Li2S [Pn-3m] by r2SCAN -> m_e* 0.43 m0
rhombohedral MgRuO3 [R-3, rhombohedral] by MACE-MPA-0 (machine-learned potential) (remark: doubtful: it relaxed to a cell whose proportions differ from the given one's by over 8%) -> lowest zone-center optical phonon frequency (negative if imaginary) 120.5 cm-1
orthorhombic Zr3SiO8 [Amm2, orthorhombic] by PBE -> crystal density 5.286 g/cm3, average distance from each atom to its closest neighbor 1.921 Å, lattice parameter along the a axis 3.692 Å, lattice parameter b 6.633 Å, c 11.03 Å, average nearest-neighbor distance at the 4-coordinate Si site 1.830 Å
Hf4WC5 [R-3m] by MACE-MPA-0 (machine-learned potential) -> VRH shear modulus G 203.1 GPa, E_Hill 500.6 GPa, C11 563.9 GPa, C12 169.7 GPa, C13 193.3 GPa, C33 569.0 GPa
Al4Te2SeS [P3m1], +2% uniaxial strain along [1-100] by PET-MAD-S 1.6+D3(BJ) (machine-learned potential) -> energy difference ΔE with respect to the unstrained lattice 2.391 meV atom⁻¹, axial stress under uniaxial loading (tensile positive) 1.457 GPa
BC8 C by MACE-MPA-0 (machine-learned potential) -> polycrystalline transverse sound velocity 12.00 km s⁻¹, elastic Debye temperature θ_D 2202 K [measured: C (diamond, Fd-3m): transverse speed of sound 12.3 km/s (derived from measured elastic constants), Debye temperature 1860 K]
LiMg [P4/mmm] by PBEsol -> longitudinal acoustic velocity (polycrystalline average) 6.103 km s⁻¹, polycrystalline transverse sound velocity 3.588 km s⁻¹, elastic Debye temperature θ_D 437.0 K
W2Ni [Fm-3m] by EAM (force field) -> VRH shear modulus G 40.31 GPa, E_Hill 113.1 GPa, C11 252.5 GPa, C12 165.0 GPa, C44 38.17 GPa, Poisson's ratio (Hill) 0.403
tetragonal PbTiO3, ε_biax = -1% in the (001) plane by GW (G0W0 from LDA) -> theoretical energy band gap 3.55 eV
cubic Na2MnF6 [Fm-3m, cubic] by MACE-MPA-0 (machine-learned potential) -> lowest zone-center optical phonon frequency (negative if imaginary) -122.0 cm-1
orthorhombic Ge2N2O [Cmc2_1, orthorhombic], -1.2% axial strain in the [001] direction by PBE -> theoretical energy band gap 2.63 eV
Al3GaO6 [R3] by PBE0 -> theoretical minimum direct energy gap 7.211 eV [measured: Al3GaO6 (alloy, R-3c): band gap 7.88 eV (film, XPS energy-loss onset)]
monoclinic Na2Ti7V2O19 [C2/m, monoclinic] by PBE+U -> net magnetic moment μ 0.07 μB per atom
trigonal CoCu2 [P-3m1, trigonal] by PET-OMat-S (machine-learned potential) -> lowest zone-center optical phonon frequency (negative if imaginary) 101.5 cm-1
Hg5Se4Te [I-4m2], -3% uniaxial strain along [001] by Stillinger-Weber (force field) -> atomic volume 29.0 Å^3/atom
cubic Tl3NbSe4 [I-43m, cubic] by PBE -> theoretical energy band gap 2.11 eV